Calculations on BaSm₂ZnO₅ [Pnma, orthorhombic] with B3LYP yield a volume of 15.1 Å³/atom. When it is measured, the volume is 14.59 Å³/atom (diffraction).

Calculations on zirconium disilicide [Cmcm, orthorhombic] with revPBE yield a lattice constant a of 3.717 Å, a lattice constant b of 14.870 Å and a lattice constant c of 3.692 Å. Measurements on ZrSi2 (Cmcm) find a = 3.72, b = 14.76, c = 3.67 Å (diffraction, on the paper's own axes).

Calculations on Heusler Co₂TiSn [Fm3̄m, cubic] with rVV10 yield an energy of formation of -0.34 eV/atom. Experiment gives it a formation enthalpy of -154 kJ/mol (powder, 298 K, high-temperature direct synthesis calorimetry).

With optB88-vdW, we obtain for marcasite iron ditelluride an energy of formation of -0.17 eV/atom. As measured, it has a formation enthalpy of -17.2 kcal/mol, or -0.249 eV/atom (298 K).

Calculations on Ba2HgS5 [Pnma] (on the r2SCAN+rVV10 structure) with r2SCAN+rVV10 with independent particles and HSE06's gap, where absorption reaches 1 per μm yield a calculated optical gap of 2.83 eV.

Calculations on HT-lithium cobalt oxide with revPBE+D3 yield a bulk modulus of 158 GPa. When LiCoO2 (R-3m) is measured, the bulk modulus is 149.2 GPa.

With r2SCAN+rVV10, we obtain for Pd2Si [P-62m] a longitudinal speed of sound of 5.37 km/s, a transverse speed of sound of 2.44 km/s and a Debye temperature of 331 K. As measured, it has a Debye temperature of 337 K (calorimetric, low-temperature specific heat).

Calculations on tetragonal bismuth oxyiodide with HSE06+D3 yield a lattice constant a of 3.945 Å and a lattice constant c of 8.944 Å. Measurements on it find a = 3.996 Å (powder).

Calculations on CsTmZnTe₃ [Cmcm, orthorhombic] with PBE yield an energy of formation of -1.09 eV/atom.

Calculations on RbPb₂Br₅ [I4/mcm, tetragonal] with optB88-vdW yield an energy of formation of -1.22 eV/atom.

Calculations on potassium lutetium tungstate [C2/c, monoclinic] with r2SCANh yield an energy of formation of -2.74 eV/atom.

Calculations on cubic perovskite potassium magnesium fluoride with PET-OMAD, harmonic, on a structure that the potential relaxed and DFT didn't (remark: without LO-TO splitting) yield a top optical phonon of 470 cm-1. Experiment gives it a highest zone-centre phonon of 456.7 cm⁻¹ (single crystal, infrared reflectivity at room temperature).